Simulation summary

## SnSb2Te4, sheet, +6% uniaxial strain in its plane, at right angles to a shortest lattice vector, other dimensions held
DFT-LDA results
CBM depth below vacuum: 5.0 eV

## Ga$_3$P$_2$As (P3m1), at p = 2 GPa
GLLB-SC results
theoretical bandgap energy: 2.2 eV

## gray antimony (Sb), +0.5% uniaxial strain parallel to [11$\bar{2}$0]
DFT-LDA results
remark: doubtful
density of states within about 0.2 eV of the Fermi energy: 0.061 states/eV per atom

## HfSnO$_4$ (P$\bar{4}$2$_1$m)
rev-vdW-DF2 results
theoretical lowest direct bandgap: 2.595 eV

## Ga3TeSeS, sheet, +0.75% biaxial strain in its plane
GLLB-SC results
directional harmonic mean hole mass ⟨1/m$_h$*⟩⁻¹: 2.676 m_0

## Co$_6$WTa (P$\bar{6}$m2), -1.2% isotropic strain within the (11$\bar{2}$0) plane
GGA-PBEsol results
remark: doubtful
perpendicular strain ε$_⊥$ along the (11$\bar{2}$0) normal: 0.992 %

## Bi$_2$Ga$_2$Te$_3$ (R$\bar{3}$m)
DFT-LDA results
density of states within about 0.2 eV of the Fermi energy: 0.401 states/eV per atom

## InNaBr$_4$ (P3m1), -1% uniaxial strain parallel to [11$\bar{2}$0]
PBE+D3(BJ) results
mean strain normal to the load axis: 0.375 %

## ordered Cd$_{0.5}$Zn$_{0.5}$Se (P3m1)
BLYP results
remark: without LO-TO splitting
highest phonon wavenumber at q = 0 (without LO–TO splitting): 204 1/cm

## Ba3HfTi2O9 (P4mm), -3% uniaxial strain along [001]
MACE-MPA-0 (machine-learned potential) results
energy difference ΔE with respect to the unstrained lattice: 6.858 meV/atom
uniaxial tensile stress (negative in compression): -6.561 GPa

## Ga$_2$InScO$_6$ (R3), +0.75% isotropic strain within the (0001) plane
GGA-PBE results
directional harmonic mean hole mass ⟨1/m$_h$*⟩⁻¹: 2.093 m_0

## zinc-blende Si$_{0.5}$Ge$_{0.5}$, biaxially strained by -2.25% in the (001) plane, cell otherwise fixed
r²SCAN results
theoretical bandgap energy: 0.6 eV
measured: Si0.5Ge0.5 (alloy, amorphous): optical gap 1.43 eV (film, hydrogenated a-Si,Ge:H, about 50 at.% Ge, magnetron sputtered, Tauc plot)

## SnGeSeTe (Pm), at p = 1.5 GPa
rev-vdW-DF2 results
lattice parameter a: 4.482 Å
cell parameter along the b axis: 4.139 Å
cell parameter along the c axis: 11.45 Å
density: 6.221 g/cc
average nearest-neighbor distance ⟨d$_{NN}$⟩: 2.723 Å
shortest Ge–X distance (X in the first shell): 2.533 Å

## delta2-MoN, -1.5% uniaxial strain parallel to [1$\bar{1}$00]
PET-OMAD-S (machine-learned potential) results
softest optical mode frequency at q = 0 (negative if unstable): 175.3 1/cm

## ZnYbS$_2$ (R$\bar{3}$m), at p = 2 GPa
GGA-PBE results
remark: 4f levels left out
directional harmonic mean hole mass ⟨1/m$_h$*⟩⁻¹: 0.526 m_0

## ordered Mg$_{0.2}$Zn$_{0.8}$O (Imm2), -1.2% uniaxial strain parallel to [010]
PET-MAD-S 1.6 (machine-learned potential) results
atomic volume: 12 Å³/atom

## AlTiBi$_2$O$_6$ (P4/mmm)
GGA-PBE results
N(E$_F$): 0.308 states/eV per atom

## chalcopyrite GaCuSe$_2$, +1.5% isotropic strain within the (001) plane
MACE-MPA-0+D3(BJ) (machine-learned potential) results
energy difference ΔE with respect to the unstrained lattice: 1.942 meV/atom
direction-averaged in-plane stress σ$_{ip}$ (positive for tension): 0.946 GPa

## MoTaS$_3$Se (P3m1)
rev-vdW-DF2 results
atomic volume: 19 Å³/atom

## SrLaGaO4 (I4mm), -0.5% biaxial strain in the (100) plane
GGA-PBEsol results
remark: without LO-TO splitting
highest phonon wavenumber at q = 0 (without LO–TO splitting): 666 1/cm
measured: unstrained SrLaGaO4 (alloy, I4/mmm): highest zone-centre phonon 663.2 cm⁻¹ (300 K, infrared reflectance fit)

## ZrSiO4 (C2)
MACE-MPA-0 (machine-learned potential) results
atomic volume: 24 Å³/atom
measured: ZrSiO4 (I41/amd): volume 10.97 Å³/atom (diffraction)

## VTi3O8 (C222)
GGA-PBE results
remark: doubtful
density of states within about 0.4 eV of the Fermi energy: 0.282 states/eV per atom
spin polarization near E$_F$: 90.74 %

## GaIn$_2$SbAs$_4$ (I$\bar{4}$)
GGA-PBEsol results
ΔE$_f$: 0.0 eV/atom

## AlFeLa$_2$O$_6$ (P4/mmm)
vdW-DF-cx results
net magnetization: 0.1 μB/atom